Calculated properties

Within SevenNet-0 (machine-learned potential), CsBF4 (space group Pnma) is found to have a formation energy of -3.01 eV/atom. In experiments on it, the formation enthalpy is -1888 kJ/mol (298.15 K, National Bureau of Standards critical evaluation of thermochemical measurements).

Within DFT (PBEsol), ordered Mg3PdAl0.5Ga0.5 (space group Pmm2, no. 25) is found to have a formation energy of -0.35 eV/atom.

Within LAK, a freestanding sheet of Br6CdMn2 (space group P-31m, no. 162) (1L nanosheet) (remark: doubtful: it includes the strain energy of another functional's geometry) is found to have a formation energy of -1.36 eV/atom.

AgHfZr (space group P4/mmm, no. 123) was studied in r2SCAN+SOC, where its formation energy equals -0.11 eV/atom.

As2BaCaCd (space group Cmc21, no. 36) was studied in r2SCAN meta-GGA, where its formation energy equals -1.19 eV/atom.

Within DFT (PBEsol), AgO4Ru (space group P-1, no. 2) is found to have a formation energy of -0.58 eV/atom.

MnCo4Ni8 (space group C2/m) was studied in PET-OMat-S (machine-learned potential), where its formation energy equals -0.01 eV/atom.

Within HSE06+D3(BJ), Pt3S3SeTe2 (space group Cm, no. 8) is found to have a formation energy of -0.46 eV/atom.